DFT results

formula & space group & system & theory & remark & result & measured \\
\hline
Ir3CoSb4Te4 & No. 146 & (0001) biaxial strain, ε∥ = +2.4%, ε⊥ = 0 & r²SCAN & - & lowest zone-center optical phonon frequency (negative if imaginary) 88.90 cm-1 & - \\
TlTi2 & No. 139 & - & HSE06 & - & lowest zone-center optical phonon frequency (negative if imaginary) 152.7 cm-1 & - \\
H2As2ZrO6 & P-3 & - & LDA & - & formation energy from the elements -1.8 eV atom⁻¹ & - \\
PtCoRuW & No. 47 & - & PET-OMat-S (machine-learned potential) & - & Voigt–Reuss–Hill shear modulus 144.6 GPa; E_VRH 366.5 GPa; Poisson's ratio from the Hill-averaged bulk and shear moduli 0.267; isotropic aggregate VP 5.315 km s⁻¹; transverse elastic wave velocity in the polycrystal 2.995 km s⁻¹; Debye temperature ΘD from the average sound velocity 412.8 K & - \\
Ga3PtLa2 & No. 44 & - & PBEsol & - & volume 23 Å³ per atom & - \\
VFeCoSi & F-43m & - & PBEsol & without LO-TO splitting & top zone-centre optical mode 345 cm-1 & - \\
NbVRu & Cm & - & mBEEF & - & density of states N(E) averaged over approximately EF ± 0.4 eV 0.822 states/eV per atom & - \\
CdSrSi & No. 194 & in the unit cell of SrAgSi & optPBE-vdW & - & lowest zone-center optical phonon frequency (negative if imaginary) 61.30 cm-1 & - \\
Rb4HFBr2 & No. 10 & - & HSE06 & without LO-TO splitting & top zone-centre optical mode 536 cm-1 & - \\
WMoTa2C2 & No. 156 & - & rSCAN & - & density of states N(E) averaged over approximately EF ± 0.2 eV 0.366 states/eV per atom & - \\
wurtzite-derived Zn2PN3 & - & +1% uniaxial deformation along [100] & r²SCAN & - & theoretical band gap Eg 3.1 eV & unstrained Zn2PN3 (Cmc21): band gap = 3.8 eV (powder, 295 K, diffuse reflectance) \\
B3As2N & No. 36 & - & r²SCAN & - & theoretical density 5.081 g/cm^3; nearest-neighbor distance averaged over all atoms 1.751 Å; unit cell dimension a 9.347 Å; lattice parameter b 5.359 Å; unit-cell parameter c 5.122 Å; mean N–neighbor distance (4 nearest neighbors) 1.637 Å & - \\
SrPd2Ge2 & I4/mmm & - & PBEsol & - & volume 19 Å³ per atom & - \\
Al4GaInPd4 & No. 12 & P = 9 GPa & HISS & - & volume 16 Å³ per atom & - \\
AlInNa2S4 & No. 82 & - & PBEsol & - & Debye temperature ΘD from the average sound velocity 230.2 K & - \\
GaAs & No. 136 & - & r2SCAN0 & - & theoretical minimum direct energy gap 2.236 eV & GaAs (ZnS type, F-43m): band gap = 1.35 eV (298 K) \\
In3CuLa4 & No. 25 & -1% uniaxial deformation along [010] & PBEsol & - & lowest zone-center optical phonon frequency (negative if imaginary) 13.86 cm-1 & - \\
PbZnSe2 & P63mc & - & PBEsol & - & harmonic mean of the directional hole effective masses 0.434 m_0 & - \\
AlIn2Y3 & No. 123 & - & HSE06 & - & density of states N(E) averaged over approximately EF ± 0.2 eV 0.452 states/eV per atom & - \\
InGa3P2As2 & P3m1 & - & r²SCAN & - & theoretical minimum direct energy gap 0.562 eV & - \\
Ag2TeF6 & P-31m & - & TASK & - & me* 0.64 m_0 & - \\
KClF2 & No. 166 & - & MS1 & - & volume 24 Å³ per atom & - \\
ScAlO3 & No. 11 & - & evGW0@r2SCAN & - & theoretical minimum direct energy gap 7.300 eV & - \\
Pt6WTa & No. 187 & - & PET-OMat-S (machine-learned potential) & - & formation energy from the elements -0.5 eV atom⁻¹ & - \\